| compound | symmetry | system | theory | remark | result | measured |
|---|---|---|---|---|---|---|
| rhombohedral cobalt tin oxide CoSnO3 | R-3 | -2% [0001] uniaxial strain | LDA | - | net spin moment 0.60 Bohr magnetons per atom | - |
| tetragonal rubidium strontium cadmium arsenide Rb2SrCdAs2 | P-4m2 | - | PET-OMAD-S (machine-learned potential) | - | E_form -0.61 eV/atom | - |
| CdZn3SnO6 | R3m | +2.25% shear strain between [1-100] and [0001] | HSE | - | calculated E_g 1.31 eV | - |
| Zn3STe2 | C222 | -1.5% biaxial strain in the (001) plane | HSE | - | longest S bond length in the first coordination shell 2.448 angstrom; out-of-plane strain normal to (001) 1.239 % | - |
| monoclinic SeTeZr | P21/m | - | rev-vdW-DF2 | - | average DOS within approximately ±0.4 eV of the Fermi level 0.249 states/eV per atom | - |
| trigonal sodium manganese vanadium fluoride NaMnVF6 | P312 | - | r²SCAN | - | E_form -3.11 eV/atom | - |
| Ti2Ru4Ni2B | I4/mmm | - | GGA-PBEsol | - | atomic volume 12.4 Å³/atom | - |
| B20 RuGe | P213 | +0.75% uniaxial strain along [001] | PET-OMat-S (machine-learned potential) | - | atomic volume 14.7 Å³/atom | - |
| D019 SnV3 | P63/mmc | -0.5% (0001) biaxial strain | MS2 | - | average DOS within approximately ±0.2 eV of the Fermi level 1.125 states/eV per atom | - |
| β-SnS | Cmcm | +2% biaxial strain in the (010) plane, other dimensions held | optB88-vdW | - | hole conductivity effective mass (directional harmonic mean) 0.163 m_0; energy relative to the unstrained structure 7.543 meV per atom; mean in-plane stress σ_∥ (positive = tensile) 2.239 GPa | unstrained SnS (orthorhombic, Pnma): hole mass = 0.95 m_e (density-of-states) |
| trigonal CdHg5S5Se | P3m1 | - | r²SCAN | - | Voigt–Reuss–Hill shear modulus 14.53 GPa; Young's modulus (Voigt–Reuss–Hill average) 40.15 GPa; stiffness matrix element C11 77.21 GPa; stiffness matrix element C12 50.11 GPa; stiffness matrix element C13 41.39 GPa; stiffness matrix element C33 88.91 GPa | - |
| orthorhombic AgS2Te | Pmn21 | +1% (010) biaxial strain | GGA-PBEsol | - | energy relative to the unstrained structure 0.773 meV per atom; mean in-plane stress σ_∥ (positive = tensile) 0.527 GPa | - |
| FeNi9Zn2 | P4/mmm | at 7.5 GPa | PET-OMat-S (machine-learned potential) | - | atomic volume 10.8 Å³/atom | - |
| trigonal Hg4Se7TeZn4 | P3m1 | - | GGA-PBEsol | - | E_form -0.39 eV/atom | - |
| rhombohedral lithium indium oxide LiInO2 | R-3m | - | SevenNet-l3i5 (machine-learned potential) | - | E_form -1.63 eV/atom | - |
| hexagonal intermetallic Fe2CoNi | P-6m2 | - | EAM (force field) | - | lowest optical phonon frequency at Γ (imaginary shown as negative) 80.67 cm^-1 | - |
| monoclinic intermetallic MgZn2 | C2/c | (001) biaxial strain, ε_∥ = +1.5%, ε_⊥ = 0 | r²SCAN | - | average DOS within approximately ±0.2 eV of the Fermi level 0.253 states/eV per atom | - |
| Y2Ni2CGe2 | C2/m | - | r²SCAN | - | average DOS within approximately ±0.2 eV of the Fermi level 0.600 states/eV per atom | - |
| orthorhombic ordered Cs0.75Na0.25Te | Immm | +1.6% [001] uniaxial strain | r²SCAN | - | atomic volume 50.2 Å³/atom | - |
| InF3 | R-3c | - | LDA | - | atomic volume 13.5 Å³/atom | volume = 15.19 Å³/atom (diffraction) |
| cubic barium scandium oxide Ba3ScO | Pm-3m | - | WC | - | ν (Hill average) 0.321; polycrystalline longitudinal elastic wave velocity v_l 3.324 km/s; transverse wave speed c_T in a polycrystalline solid 1.707 km/s; Θ_D (elastic) 179.1 K | - |
| Ir4Zn3In3 | P2/m | - | GGA-PBEsol | - | Θ_D (elastic) 246.9 K | - |
| cubic intermetallic TiCu3 | Pm-3m | - | GGA-PBEsol | doubtful | stiffness matrix element C11 160.6 GPa | - |
| wurtzite HgTe | - | - | WC | - | calculated E_g 0.00 eV | HgTe (F-43m): band gap = 0.0 eV (300 K) |
| tetragonal intermetallic CrCo4 | I4/m | - | MACE-MPA-0 (machine-learned potential) | - | stiffness matrix element C44 164.5 GPa; ν (Hill average) 0.265; polycrystalline longitudinal elastic wave velocity v_l 6.533 km/s; transverse wave speed c_T in a polycrystalline solid 3.694 km/s; Θ_D (elastic) 553.3 K | - |
| monoclinic GeNb3Ni2Si3 | Cm | - | r²SCAN | - | density 7.194 g/cm^3; mean distance to the closest neighbouring atom 2.329 angstrom; lattice constant a 9.541 angstrom; unit-cell parameter b 3.834 angstrom; c-axis lattice parameter 7.487 angstrom; conventional unit cell angle β 111.2 ° | - |
| monoclinic calcium magnesium selenide CaMg5Se6 | C2/m | - | GGA-PBEsol | - | calculated minimum vertical band gap 2.400 eV | - |
| rhombohedral mercury beryllium sulfide Hg3Be2S5 | R3m | - | r²SCAN | - | lattice constant a 3.834 angstrom; c-axis lattice parameter 49.53 angstrom; density 6.162 g/cm^3; mean distance to the closest neighbouring atom 2.281 angstrom; minimum first-shell coordination distance d_min of Be 2.037 angstrom; longest Be bond length in the first coordination shell 2.305 angstrom | - |
| tetragonal ClNZr | P4/nmm | lattice parameters set to UNCl values | HSE | - | calculated minimum vertical band gap 3.344 eV | unstrained ClNZr (R-3m): smallest direct gap = 3.4 eV (at an unstated temperature, by optical absorption) |
| tetragonal intermetallic Ta4Rh | I4/m | - | PBEsol+DMFT | - | largest local d moment surviving at long times in the paramagnet 0.026 μB; largest instantaneous d-electron local moment 1.272 μB; quasiparticle mass renormalisation 1.018 | - |
| GaAlN2 | Cm | - | LDA | - | hole conductivity effective mass (directional harmonic mean) 0.600 m_0 | - |
| orthorhombic intermetallic Ti3Mo5 | Pbam | - | GGA-PBEsol | - | atomic volume 15.4 Å³/atom | - |